Simulation summary

1. cubic perovskite CsCdF3 (space group Pm-3m): DFT-PBEsol volume 17.7 Å³ per atom
2. Al1 Ga1 O3 (space group #148), at a pressure of 8 GPa: DFT-PBE calculated smallest direct gap 4.289 eV [expt.: Al1 Ga1 O3 (alloy, R-3c): band gap = 6.45 eV (film, XPS energy-loss onset)]
3. Bi1 O3 Ti1 (space group #160): DFT-PBEsol density of states within about 0.4 eV of the Fermi level 0.545 states/eV per atom, highest zone-centre vibration of the computed cell 766.1 cm⁻¹
4. Fe7Co3Pd3Ni (space group P4mm), +1.2% biaxial strain in the (001) plane: MACE-MPA-0 (machine-learned potential) volume 12.8 Å³ per atom
5. Sb (space group Pm-3m): DFT-PBE lattice constant a 3.103 Å, density 6.765 g/cm³, mean distance to the nearest neighbour 3.103 Å [expt.: a = 3.16 Å (diffraction); Sb (phase not stated): density = 6.691 g/cm³ (298 K, compressed)]
6. ordered W0.5Mo0.5O3, freestanding sheet: revTPSS (remark: doubtful) ionization potential 8.14 eV
7. Hf4 S3 Se3 Te2 (space group #6): PBE+D3(BJ) density 7.245 g/cm³, mean distance to the nearest neighbour 2.611 Å, lattice constant a 6.260 Å, lattice constant b 3.698 Å, lattice constant c 12.90 Å, β of the conventional cell 90.04 °
8. Hf3 Nb1 O8 (space group #221): MACE-MPA-0 (machine-learned potential) (remark: without LO-TO splitting) top optical phonon 664 cm⁻¹
9. Hf1 P2 S6 (space group #43), biaxial ε∥ = +1%, (001) plane: DFT-PBEsol (remark: doubtful) mean electron mass 1.63 electron masses
10. Al1 Ba1 F7 Ni1 (space group #15): PBE+U net moment 0.20 μB per atom
11. Hf1 N3 Zr2 (space group #164): PW91 density of states within about 0.2 eV of the Fermi level 0.303 states/eV per atom
12. LiLaBi2O7 (space group I-4m2): DFT (LDA) energy of formation -1.85 eV per atom
13. Pb3GeS2Te2 (space group P4/mmm): WC (remark: doubtful: the gap is so narrow that the bands may be crossed or inverted) calculated band gap 0.08 eV
14. ordered SnS1.6Se0.4 (space group #164), 20% unlike-species pairs, P-3m1 ordering: PBE+D3(BJ) energy of formation -0.51 eV per atom
15. S3 Se3 Te2 W4 (space group #156): rev-vdW-DF2 volume 20.7 Å³ per atom
16. S1 Se7 Sn2 Zr2 (space group #8), biaxial ε∥ = -3%, (100) plane: PBE+D3(BJ) density of states within about 0.4 eV of the Fermi level 0.216 states/eV per atom, energy relative to the unstrained cell 14.45 meV/atom, mean in-plane stress, positive in tension -3.263 GPa
17. Ge1 O4 Zr1 (space group #119), biaxial ε∥ = +3%, (110) plane: MACE-MPA-0+D3(BJ) (machine-learned potential) energy relative to the unstrained cell 14.82 meV/atom, mean in-plane stress, positive in tension 6.021 GPa
18. Ni1 Sn4 (space group #68): DFT-PBEsol density 7.981 g/cm³, mean distance to the nearest neighbour 2.690 Å, lattice constant a 6.248 Å, lattice constant b 11.39 Å, lattice constant c 6.239 Å, mean distance from the Ni site to its 8 nearest neighbours 2.699 Å
19. ordered HgS0.5Te0.5 (space group #156): DFT-PBE volume 31.9 Å³ per atom
20. Ga1 Li1 Mo2 O8 (space group #2), biaxial ε∥ = -3.6%, (010) plane: r2SCAN+SOC hole mass (harmonic mean over directions) 5.171 m_e
21. C6 Ta5 Ti1 (space group #47): DFT-PBE density 12.80 g/cm³, mean distance to the nearest neighbour 2.220 Å, lattice constant a 3.147 Å, lattice constant b 4.471 Å, lattice constant c 9.445 Å, mean distance from the Ti site to its 6 nearest neighbours 2.216 Å
22. Fe1 N8 Ni4 Y1 (space group #216): DFT-PBE energy of formation 0.37 eV per atom
23. Co1 Pt3 Si4 (space group #6): DFT-PBE density 10.91 g/cm³, mean distance to the nearest neighbour 2.372 Å, lattice constant a 5.454 Å, lattice constant b 3.539 Å, lattice constant c 5.964 Å, β of the conventional cell 90.42 °
24. O5 Sn1 W1 (space group #25), at a pressure of 4 GPa: MACE-MPA-0 (machine-learned potential) (remark: doubtful) volume 14.2 Å³ per atom